{"compound": "cubic Yb", "space_group": "Fm-3m", "method": "PBE", "remark": "doubtful", "density [g/cm3]": 8.291, "average nearest-neighbor distance [Å]": 3.660, "cell parameter a [Å]": 5.176, "min. NN distance for Yb [Å]": 3.660, "measured": "a = 5.46 Å (fcc, 298 K); Yb (α): density 6903 kg/m³ (296 K)"}
{"compound": "moschelite (HgI)", "space_group": "I4/mmm", "system": "at 3 GPa", "method": "SevenNet-0+D3(BJ) (machine-learned potential)", "volume [A^3/atom]": 31.0, "measured": "HgI (I4/mmm) at ambient pressure: volume 34.92 Å³/atom (150 K, diffraction)"}
{"compound": "trigonal SiGe", "space_group": "P-3m1", "method": "GFN1-xTB (tight binding)", "bulk elastic modulus [GPa]": 78}
{"compound": "Sr3CaV2O9", "space_group": "P-62c", "method": "PBE+U", "cell parameter a [Å]": 5.710, "lattice parameter c [Å]": 14.88}
{"compound": "27R-SiC", "space_group": "R3m", "system": "-1.5% uniaxial strain along [1-100]", "method": "PBE", "strain energy [meV/atom]": 3.477, "uniaxial normal stress (compression negative) [GPa]": -7.029}
{"compound": "orthorhombic TaNbO5", "space_group": "Pmn21", "system": "-0.5% uniaxial strain along [010]", "method": "LDA", "strain energy [meV/atom]": 0.484, "uniaxial normal stress (compression negative) [GPa]": -1.990}
{"compound": "cubic Mo", "space_group": "Im-3m", "method": "LDA", "DOS near E_F (about ±0.2 eV) [states/eV per atom]": 0.633, "⟨v_F⟩ [10⁵ m/s]": 8.030, "Voigt–Reuss–Hill shear modulus [GPa]": 129.3, "isotropic Young's modulus in the Voigt–Reuss–Hill (VRH) scheme [GPa]": 339.4, "elastic tensor component C11 [GPa]": 527.0, "elastic tensor component C12 [GPa]": 189.8, "measured": "shear modulus 125 GPa (polycrystal, 293 K), Young's modulus 320 GPa (fiber), C11 464.8 GPa (bcc, 298 K), C12 176 GPa (bcc, single crystal, 298 K)"}
{"compound": "orthorhombic VHf2NbO8", "space_group": "Cmm2", "method": "LDA", "volume [A^3/atom]": 11.3}
{"compound": "MoTe2", "system": "sheet", "method": "r²SCAN", "electron affinity (EA) [eV]": 3.93}
{"compound": "monoclinic ScGa3O6", "space_group": "Cm", "method": "GFN1-xTB (tight binding)", "volume [A^3/atom]": 10.8}
{"compound": "orthorhombic PbHfO3", "space_group": "Pbam", "system": "-1% uniaxial strain along [010]", "method": "CHGNet 0.3.0 (machine-learned potential)", "volume [A^3/atom]": 14.3, "measured": "unstrained PbHfO3 (Pbam): volume 14.10 Å³/atom (100 K, diffraction)"}
{"compound": "monoclinic NbHfGa6", "space_group": "C2/m", "method": "PBEsol", "volume [A^3/atom]": 16.1}
{"compound": "monoclinic RbCoCrF6", "space_group": "C2/m", "method": "PBE+U", "volume [A^3/atom]": 16.0}
{"compound": "orthorhombic W3MoS8", "space_group": "Imm2", "system": "+2% uniaxial strain along [100]", "method": "PBE+D3(BJ)", "hole effective mass (harmonic mean over directions) [m0]": 0.630, "strain energy [meV/atom]": 4.683, "uniaxial normal stress (compression negative) [GPa]": 4.340}
{"compound": "rhombohedral Ge5Si3", "space_group": "R3m", "system": "-1.5% biaxial strain in the (0001) plane", "method": "LDA", "volume [A^3/atom]": 20.7}
{"compound": "InAlSb2", "space_group": "Pmn21", "method": "WC", "calculated minimum direct energy gap [eV]": 0.417}
{"compound": "tetragonal Ba2TiMoO6", "space_group": "P4/mmm", "system": "-3.6% uniaxial strain along [110]", "method": "PBE", "DOS near E_F (about ±0.2 eV) [states/eV per atom]": 0.228, "strain energy [meV/atom]": 14.89, "uniaxial normal stress (compression negative) [GPa]": -10.13}
{"compound": "tetragonal HfTiO4", "space_group": "I41md", "system": "+1.5% biaxial strain in the (001) plane", "method": "SevenNet-0 (machine-learned potential)", "volume [A^3/atom]": 12.0}
{"compound": "wurtzite AlN", "space_group": "P63mc", "method": "PBEsol", "remark": "without LO-TO splitting", "highest-frequency Γ mode without LO–TO splitting [cm⁻¹]": 715, "measured": "AlN (F-43m): highest zone-centre phonon 646 cm⁻¹ (film, infrared spectroscopic ellipsometry)"}
{"compound": "Sn2NO", "space_group": "R-3m", "method": "SevenNet-0 (machine-learned potential)", "lowest zone-center optical phonon frequency (negative if imaginary) [cm⁻¹]": -216.3}
{"compound": "monoclinic CrCoNi2B4", "space_group": "Pm", "method": "SevenNet-l3i5 (machine-learned potential)", "ΔE_f [eV atom⁻¹]": -0.33}
{"compound": "tetragonal Li4PbN2", "space_group": "I41/amd", "method": "MACE-MPA-0 (machine-learned potential)", "ΔE_f [eV atom⁻¹]": -0.16}
{"compound": "LuF3", "space_group": "P-3m1", "system": "-2.4% uniaxial strain along [0001]", "method": "PBE", "remark": "doubtful", "volume [A^3/atom]": 13.5}
{"compound": "trigonal Ti2SnMoS8", "space_group": "P3m1", "method": "optB88-vdW", "calculated energy gap [eV]": 0.00}